Computed values

According to r2SCAN+rVV10, Sr2CdAsP (Cmc21) has a zz component of the P electric-field-gradient tensor in its principal axis system of -5.11 ×10²¹ V/m² and a η of the EFG at P of 0.60.
According to DFT (r2SCAN), MgIrAl5 (P4/mmm) has a n(Ir 5d) per atom summed over filled states of 8.3, a band center ε_5d − EF of occupied Ir states of -3.90 eV, a n(Al 3p) per atom summed over filled states of 2.3 and a band center ε_3p − EF of occupied Al states of -4.04 eV.
At the DFT (r2SCAN) level, ScHf4In (Cmmm) shows an average volume per atom of 22 Å3/atom.
At the DFT (r2SCAN) level, CaAu2In5 (Immm) shows an Au–In nearest-neighbor distance of 2.73 Å and a Ca–Au nearest-neighbor distance of 3.24 Å.
At the DFT (r2SCAN) level, Mn12SiP3 (P1) shows an average volume per atom of 13 Å3/atom.
At the r2SCAN+rVV10 level, Na4U3S8 (R-3m) shows an electron mass m* in the basal (ab) plane of 2.0 m₀.
According to DFT (r2SCAN), Hf2Rh3Pd3 (Pmmm) has a magnitude of the Rh spin magnetic moment with spin-orbit coupling of 0.31 μB, a magnitude of the Pd spin magnetic moment with spin-orbit coupling of 0.14 μB and a total ms (with SOC) of 1.15 μB per formula unit.
According to r2SCAN+rVV10 shifted to the HSE06 gap, Ba2Bi2O2S3 (C2/m) has a RI (long-wavelength limit) of 2.68, an ε_inf of 7.19, a real part of the complex refractive index at 589 nm of 3.00, a long-wavelength refractive-index anisotropy of 0.657, a birefringence at 589 nm of 0.967 and an absorption threshold for vertical transitions at α = 1 μm⁻¹ of 2.37 eV.
According to hybrid DFT (HSE06), Se (C2/c) has a theoretical lowest direct bandgap of 1.17 eV and a theoretical fundamental gap including spin–orbit effects of 0.97 eV. Measurements on Se (P3221) find a smallest direct gap of 1.95 eV (at an unstated temperature). Measurements on Se (trigonal) find a band gap of 1.8 eV (300 K, direct).
According to DFT (r2SCAN), YHfPd2 (R-3m) has a n(Y 4d) per atom summed over filled states of 2.0, a band center ε_4d − EF of occupied Y states of -2.23 eV, a n(Hf 5d) per atom summed over filled states of 2.8, a band center ε_5d − EF of occupied Hf states of -2.37 eV, a n(Pd 4d) per atom summed over filled states of 9.2 and a band center ε_4d − EF of occupied Pd states of -3.67 eV.
At the r2SCAN+rVV10 level, Ca7Bi3N2 (Cmmm) shows a density of states at the Fermi level with spin-orbit coupling of 0.29 per eV per atom.
At the r2SCAN+rVV10 level, NpBr4F (I4/m) shows a saturation magnetic polarisation Js of 0.12 T.
At the DFT (r2SCAN) level, Ga7AlO12 (P-1) shows an electron DOS effective mass of 0.28 m₀, a Nc at 300 K of 3.8e+18 cm^-3, a ΔE to next CB of 2.89 eV, a hole effective mass of 4.2 m₀, a valence-band density-of-states effective mass of 6.3 m₀ and a hole effective density of states (Nv) at 300 K of 4e+20 cm^-3.
At the DFT (r2SCAN) level, Sr3MgIrO6 (R-3c) shows an enthalpy of formation of -2.5 eV per atom.
At the DFT (r2SCAN) level, LiRh3 (Imm2) shows an abs. cross section per particle volume (small sphere in water, 400–700 nm) of 8.6 μm²/μm³ and an abs. cross section per particle volume (small sphere in water, 700–1350 nm) of 2.4 μm²/μm³.
According to r2SCAN+U, Li4UF8 (Pnma) has a bulk modulus B of 60 GPa.